DFT results

Nb1 O5 Ta1 (space group P2/m) (+0.75% (001) biaxial strain) was studied in DFT-PBE, where its volume equals 18.0 Å³/atom.
Within vdW-DF-cx, Cd4 Se3 Te1 (space group Cm) (remark: doubtful: the gap is so narrow that the bands may be inverted) is found to have a hole conductivity effective mass (directional harmonic mean) of 0.107 m_e.
Within GW (G0W0@PBE), wurtzite aluminum antimonide (+2.4% (112̄0) biaxial strain) is found to have a computed minimum direct energy gap of 1.301 eV. Experimentally, unstrained AlSb (F-43m) has a smallest direct gap of 2.27 eV (300 K).
Within DFT (r2SCAN), K1 O6 Sc1 Ti2 (space group Amm2) is found to have a hole conductivity effective mass (directional harmonic mean) of 1.614 m_e.
NbTaRuCo5 (space group Pmm2) (at 7.5 GPa) was studied in DFT (r2SCAN), where its D(E) averaged from about 0.2 eV below to about 0.2 eV above EF equals 0.770 states/eV per atom.
A sheet of GeBiSbTe4 was studied in HSE06@PBE (remark: doubtful), where its VBM depth below vacuum equals 5.45 eV.
Within PBE+D3(BJ), Cd1 O6 Sn5 (space group Pmm2) (-3% (001) biaxial strain) is found to have a volume of 16.3 Å³/atom.
C2 Ta1 Ti1 (space group P4/mmm) ([100] axis strained by +2.4%, remaining dimensions unchanged) was studied in DFT-PBEsol, where its mean nearest-neighbour distance equals 2.180 angstrom, its shortest Ti nearest-neighbour distance equals 2.180 angstrom and its maximum first-shell Ti–neighbour separation r_max equals 2.219 angstrom.
rhombohedral bismuth ferrite (-0.75% (0001) biaxial strain) was studied in DFT-PBE, where its volume equals 12.7 Å³/atom. When unstrained BiFeO3 (R3c) is measured, the volume is 12.36 Å³/atom (296 K, diffraction).
Within DFT (r2SCAN), YSc3Al2N6 (space group C2) (+1% biaxial strain in the (001) plane) is found to have an electron band mass of 0.35 m_e.
Within DFT-PBE, Lu3Fe6Ni2Ga (space group P63/mmc) is found to have a lattice parameter a of 4.986 angstrom and a c-axis length of 16.43 angstrom.
alpha-tungsten trioxide (space group P4/ncc) was studied in LAK, where its computed band gap equals 1.67 eV. In the lab, WO3 (P21/c) shows a band gap of 2.8 eV (approximate).
Al2NP (space group P-4m2) was studied in MACE-MPA-0 (machine-learned potential), where its elastic stiffness c44 equals 79.85 GPa.
Within DFT-PBEsol, NiAg4 (space group C2/m) is found to have a D(E) averaged from about 0.4 eV below to about 0.4 eV above EF of 0.525 states/eV per atom.
Within DFT-PBE, Na1 Nb1 O6 Sb2 (space group P4mm) (remark: doubtful) is found to have a c-axis length of 10.01 angstrom.
Hg1 In1 Ni3 (space group P6₃/mmc) was studied in DFT-PBE, where its volume equals 15.4 Å³/atom.